First-principles data

compound & symmetry & experimental value & method & result \\
\hline
Mn2BiSb & Pnma & - & r2SCAN meta-GGA & G-modulus 29 GPa; Young's modulus (Y) 73 GPa \\
Cu₅FeAlRh₅O₁₃ & P3m1 & - & r2SCAN+U & heat of formation -1.2 eV atom⁻¹ \\
Sr2CrRuO6 & P63mc & - & r2SCAN meta-GGA & calculated direct gap Eg^dir 0.83 eV \\
Sc₃MgSi & Cmcm & - & r2SCAN meta-GGA & average volume per atom 22 Å3/atom \\
MnTcO4 & P2/c & - & r2SCAN meta-GGA & D_calc 6.04 g/cm^3; energy relative to the most stable decomposition products 8 meV/atom \\
Cu₂CdGeSe₂S₂ & C2 & - & r2SCAN meta-GGA & magnetization M 0.0 μB/atom \\
Au₂Ir₂Te₅ & P2₁/m & - & r2SCAN+rVV10 & average volume per atom 24 Å3/atom \\
scheelite-type dysprosium vanadate & - & highest zone-centre phonon 825 cm⁻¹ (Raman) & r2SCAN, harmonic & min. optical phonon freq. at Γ (DFT-r2SCAN, neg. if imag.) 117 cm-1; highest Γ-point phonon frequency without LO-TO splitting (r2SCAN) 850 cm-1; min. cell-doubling phonon freq. (r2SCAN, imaginary as negative) 77 cm-1; frequency of the most unstable phonon mode from r2SCAN (negative, or 0 if all modes are stable) 0 cm-1; r²SCAN maximum phonon frequency ω_max 921 cm-1; phonon DOS centroid (r2SCAN) 386 cm-1 \\